DFT results

With r²SCAN, we obtain for Ta4WZr2C7 (space group Cm) a calculated density of 12.09 g/cm³, a ⟨dNN⟩ of 2.215 Å, a cell length a of 13.96 Å, a lattice constant b of 3.186 Å, a c lattice constant of 7.822 Å and a β angle of the conventional unit cell of 112.0 deg.
Calculations on Sc6Se2Te7 (space group C2/m) with r²SCAN+D3(BJ) yield a calculated density of 5.062 g/cm³, a ⟨dNN⟩ of 2.753 Å, a cell length a of 7.051 Å, a lattice constant b of 12.22 Å, a c lattice constant of 10.30 Å and a β angle of the conventional unit cell of 102.5 deg.
With GGA-PBE, we obtain for Zr2HfCN2 (space group C2) (ordered C2 structure with 56% unlike-atom pairs) a calculated density of 9.025 g/cm³, a ⟨dNN⟩ of 2.286 Å, a cell length a of 5.650 Å, a lattice constant b of 9.801 Å, a c lattice constant of 5.646 Å and a β angle of the conventional unit cell of 109.3 deg.
Calculations on BAlPSb (space group Pmm2) with GGA-PBE yield a calculated density of 4.091 g/cm³, a ⟨dNN⟩ of 2.197 Å, a cell length a of 3.493 Å, a lattice constant b of 3.877 Å, a c lattice constant of 5.710 Å and an average distance from the B site to its 4 nearest neighbors of 2.189 Å.
Calculations on cubic SrTiO3 (space group Pm-3m) with GGA-PBEsol yield a calculated density of 5.182 g/cm³, a ⟨dNN⟩ of 2.105 Å, a cell length a of 3.888 Å and an average distance from the Ti site to its 6 nearest neighbors of 1.944 Å. Measurements on SrTiO3 (Pm-3m) find a density of 5.13 g/cm³ (isometric, single crystal) and a = 3.905 Å (cubic perovskite, bulk).
Calculations on O3-NaTiO2 (space group R-3m) with GGA-PBEsol yield a calculated density of 4.115 g/cm³, a ⟨dNN⟩ of 2.127 Å, a cell length a of 2.955 Å, a c lattice constant of 16.46 Å and an average distance from the Ti site to its 6 nearest neighbors of 2.058 Å. Measurements on NaTiO2 (R-3m) find a = 3.037, c = 16.26 Å (powder XRD).
With GGA-PBE, we obtain for FeScLa2O6 (space group P-6m2) (remark: not the ground state) a calculated density of 5.313 g/cm³, a ⟨dNN⟩ of 2.083 Å, a cell length a of 3.815 Å, a c lattice constant of 11.77 Å and an average distance from the Fe site to its 2 nearest neighbors of 1.839 Å.
Calculations on GeCSn6 (space group Cm) with r²SCAN yield a calculated density of 5.847 g/cm³, a ⟨dNN⟩ of 2.451 Å, a cell length a of 14.29 Å, a lattice constant b of 4.290 Å, a c lattice constant of 7.485 Å and a β angle of the conventional unit cell of 99.51 deg.
Calculations on SiGe2N4 (space group R3m) with GGA-PBEsol yield a calculated density of 5.796 g/cm³, a ⟨dNN⟩ of 1.867 Å, a cell length a of 5.709 Å, a c lattice constant of 13.97 Å and an average distance from the Si site to its first coordination shell of 1.876 Å.
With GGA-PBE, we obtain for type-VIII clathrate silicon (+3.6% axial strain in the [001] direction) a calculated density of 2.042 g/cm³, a ⟨dNN⟩ of 2.370 Å, a minimum distance from Si to its nearest neighbors of 2.358 Å, a distance from Si to its farthest first-shell neighbor of 2.435 Å and a mean transverse strain ε_trans of -0.805 %. In the lab, unstrained Si (Fd-3m) shows a density of 2.33 g/cm³ (bulk).
With GGA-PBEsol, we obtain for Hg5Cd3S8 (space group P3m1) a calculated density of 6.561 g/cm³, a ⟨dNN⟩ of 2.539 Å, a cell length a of 4.152 Å, a c lattice constant of 27.07 Å and an average distance from the Hg site to its 4 nearest neighbors of 2.547 Å.
Calculations on Pb6O (space group P-31c) with GGA-PBEsol yield a calculated density of 11.33 g/cm³, a ⟨dNN⟩ of 2.531 Å, a cell length a of 6.076 Å, a c lattice constant of 11.54 Å and an average distance from the Pb site to its first coordination shell of 2.531 Å.
With GGA-PBEsol, we obtain for MnKH3 (space group Pm-3m) a calculated density of 2.756 g/cm³, a ⟨dNN⟩ of 2.102 Å, a cell length a of 3.882 Å and an average distance from the K site to its 12 nearest neighbors of 2.745 Å.
Calculations on InAl3S6 (space group Cm) with r²SCAN yield a calculated density of 3.193 g/cm³, a ⟨dNN⟩ of 2.296 Å, a cell length a of 15.83 Å, a lattice constant b of 3.683 Å, a c lattice constant of 7.089 Å and a β angle of the conventional unit cell of 102.5 deg.
With GGA-PBE, we obtain for PbZr4Hf3 (space group Pmm2) a calculated density of 9.916 g/cm³, a ⟨dNN⟩ of 3.139 Å, a cell length a of 3.234 Å, a lattice constant b of 10.27 Å, a c lattice constant of 5.586 Å and an average distance from the Pb site to its 12 nearest neighbors of 3.222 Å.
Calculations on Zn2HgBeTe4 (space group I-42m) with GGA-PBEsol yield a calculated density of 6.331 g/cm³, a ⟨dNN⟩ of 2.593 Å, a cell length a of 6.047 Å and a c lattice constant of 24.41 Å.